compound  space group  case  theory  remark  result  lab value
LaVN$_{3}$  P1  -  HSE06  -  calculated least direct gap 2.02 eV; calculated band gap with spin-orbit coupling 1.61 eV  -
La$_{2}$Ni$_{2}$In(1 1 0) surface  Pbam  -  the study of adsorption in HSE06 (starting from r2SCAN+rVV10's structures)  -  adsorption energy of O by HSE06 -1.65 eV  -
TiTa$_{2}$Se$_{4}$  C2/m  -  r²SCAN  -  volume 19.9 Å³ per atom  -
Li$_{3}$GdP$_{2}$(0001) surface  P$\bar{3}$m1  -  r²SCAN  -  surface energy 0.64 J/m²  -
Ti3GeO8  C222  neutral O vacancy, O-rich  r²SCAN  -  formation energy 4.57 eV  -
FeCo4Al3  P4/mmm  (103) surface  r²SCAN  -  work function 4.52 eV  -
MgBeTe$_{2}$  I$\bar{4}$2d  Ti dopant on a Mg site (TiMg)  the study of a defect in HSE06 (with r2SCAN+rVV10's lattice and size correction)  -  defect's donor level by HSE06, below the conduction-band bottom 2.04 eV; defect's deepest level by HSE06, from the nearer band edge 0.81 eV  -
Ba3Sb2S7  P1  -  r2SCAN+rVV10  -  bulk modulus 32 GPa  -
Sc$_{12}$Ni$_{5}$Al(1 1 0) surface  Immm  -  r²SCAN  on (110), C next to Sc, H to Al and Sc  energy of CH4's fragments side by side in r2SCAN -0.99 eV  -
Ba$_{16}$YZr$_{7}$O$_{32}$  P4/mmm  -  r²SCAN  -  shear modulus 57 GPa; Young's modulus 147 GPa  -
barium hexafluoroarsenate  P$\bar{4}$m2  -  HSE06+D3  -  calculated least direct gap 8.30 eV; calculated band gap with spin-orbit coupling 8.29 eV; density 3.46 g/cm³; energy above competing phases 13 meV/atom  -
olivine Tm$_{2}$ZnS$_{4}$  -  -  r²SCAN  -  volume 23.0 Å³ per atom  volume = 23.21 Å³/atom (diffraction)